Calculated properties

Q: What does r²SCAN give for CdSnS2 (R-3m) (remark: without LO-TO splitting)?
A: The ω$_{max}$(Γ) is 253 cm-1.

Task: estimate the PBEsol result for RhZn$_2$Ga (P6$_3$/mmc) (remark: without LO-TO splitting).
Answer: ω$_{max}$(Γ) 265 cm-1

Task: estimate the r²SCAN+D3(BJ) result for ZrPt2Se3Te3 (P3m1) (remark: without LO-TO splitting).
Answer: ω$_{max}$(Γ) 239 cm-1

Task: estimate the PET-MAD-S 1.6 (machine-learned potential) result for La$_2$PdCuZn$_4$ (Amm2) (remark: without LO-TO splitting).
Answer: ω$_{max}$(Γ) 171 cm-1

Q: What does PBEsol give for WMoRuPt (Ama2) (remark: without LO-TO splitting)?
A: The ω$_{max}$(Γ) is 256 cm-1.

Task: estimate the PBEsol result for InAl$_2$P$_2$Sb (I-4m2) (remark: without LO-TO splitting).
Answer: ω$_{max}$(Γ) 395 cm-1

Task: estimate the PBEsol result for rhombohedral Bi₇AlGa₆ (R3m, No. 160) (remark: without LO-TO splitting).
Answer: ω$_{max}$(Γ) 282 cm-1

Q: What does PET-MAD-S 1.6 (machine-learned potential) give for SnZrCl$_6$ (R-3) (+1.6% strain applied along the [0001] axis) (remark: without LO-TO splitting)?
A: The ω$_{max}$(Γ) is 322 cm-1.

Q: What does PET-MAD-S 1.6 (machine-learned potential) give for indium disilicate (C2/m) (+2% [001] uniaxial strain, lateral dimensions fixed) (remark: without LO-TO splitting)?
A: The ω$_{max}$(Γ) is 1103 cm-1.
When unstrained In2Si2O7 (C2/m) is measured, the highest zone-centre phonon is 1175 cm⁻¹ (infrared spectroscopy).

Task: estimate the PET-OMAD-S (machine-learned potential) result for Hg2Pb2SSeTe2 (Cmm2) (remark: without LO-TO splitting).
Answer: ω$_{max}$(Γ) 220 cm-1

Q: What does r²SCAN give for L12 Fe$_3$Pt ((110) in-plane biaxial strain of -1.2%) (remark: without LO-TO splitting)?
A: The ω$_{max}$(Γ) is 284 cm-1.

Task: estimate the PBEsol result for Rb$_2$Na$_2$MgZn$_3$As$_4$ (Fmm2) (at 3 GPa) (remark: without LO-TO splitting).
Answer: ω$_{max}$(Γ) 312 cm-1

Task: estimate the rVV10 result for InAlTe3 (P21/m) (+2.4% shear strain between [010] and [001]) (remark: without LO-TO splitting).
Answer: ω$_{max}$(Γ) 370 cm-1

Task: estimate the r²SCAN+D3(BJ)-ATM result for Cs$_2$MgI$_2$Cl$_2$ (I4/mmm) (-2.25% strain applied along the [100] axis) (remark: without LO-TO splitting).
Answer: ω$_{max}$(Γ) 213 cm-1

Task: estimate the r²SCAN+D3(BJ) result for mercurous iodide (I4/mmm) (remark: without LO-TO splitting).
Answer: ω$_{max}$(Γ) 211 cm-1
In experiments on it, the highest zone-centre phonon is 194 cm⁻¹ (Raman and infrared spectroscopy).

Task: estimate the r²SCAN result for Pt$_3$Cd (Pm-3m) (remark: without LO-TO splitting).
Answer: ω$_{max}$(Γ) 187 cm-1